trigonal GeSi3 [No. 156], -1.5% (0001) biaxial strain
functional: CHGNet 0.3.0 (machine-learned potential)
remark: without LO-TO splitting
highest zone-center phonon frequency: 401 cm-1
observed: Si0.75Ge0.25 (diamond-type random alloy, Fd-3m): highest zone-centre phonon = 502 cm⁻¹ (film, 300 K, Raman scattering)

orthorhombic TiSi (titanium monosilicide) [No. 65], -1.6% (010) biaxial strain
functional: DFT (PBE)
remark: without LO-TO splitting
highest zone-center phonon frequency: 369 cm-1

monoclinic MnCdS2 [No. 8]
functional: PET-OMat-S+D3(BJ) (machine-learned potential)
remark: without LO-TO splitting
highest zone-center phonon frequency: 312 cm-1

monoclinic In4PAs2Sb [No. 6]
functional: MACE-MPA-0 (machine-learned potential)
remark: without LO-TO splitting
highest zone-center phonon frequency: 281 cm-1

tetragonal InSc2YAs4 [No. 139]
functional: r2SCAN meta-GGA
remark: without LO-TO splitting
highest zone-center phonon frequency: 231 cm-1

cubic MgCaBaTeO6 [No. 216]
functional: SevenNet-0 (machine-learned potential)
remark: without LO-TO splitting
highest zone-center phonon frequency: 745 cm-1

monoclinic Al7Ni5Co2 [No. 10]
functional: MEAM (force field)
remark: without LO-TO splitting
highest zone-center phonon frequency: 428 cm-1

HfNBr (hafnium nitride bromide), atomically thin sheet, both in-plane lattice constants changed by +3%
functional: DFT (PBEsol)
remark: without LO-TO splitting
highest zone-center phonon frequency: 607 cm-1